First-principles data

Formula	Symmetry	experiment	Theory	Remark	E_form [eV atom⁻¹]
PdAgO2	#166	-	r2SCAN	doubtful	-0.34
MgSc2ZrO	#123	-	LDA	-	-1.39
CPb3	#156	-	GAM	-	0.92
LaPdZn2	#160	-	SevenNet-l3i5 (machine-learned potential)	-	-0.57
tetraindium tritelluride (In4Te3)	#166	In4Te3 (Pnnm): formation enthalpy -235.5 kJ/mol, or -0.3487 eV/atom (powder, 298.15 K, bomb calorimetry of the reaction with Te to InTe)	LDA	-	-0.28
GaB3As3Bi	#156	-	PBEsol	-	0.29
YScAl2N4	#99	-	LDA	doubtful: it includes the strain energy of another functional's geometry	-1.91
Sn2Si2CGe3	Amm2	-	r2SCAN	-	0.38
BaCdGa2Al	I-4m2	-	r2SCAN	-	-0.42
Ag3SbS2Te2	#5	-	HSE06	-	-0.14
La2NiP2	#139	-	r2SCAN	-	-1.26
Cd3Zn2Se2S2Te	#44	-	PBEsol	-	-0.58
NiPdIn4	P4/mmm	-	HSE06	-	-0.37
Ba2AgP	#160	-	LDA	-	-0.62
PdPt3S8	#164	-	r²SCAN+D3(BJ)	-	-0.47
AuIn5	P4/mmm	-	MS2	doubtful: it includes the strain energy of another functional's geometry	-0.04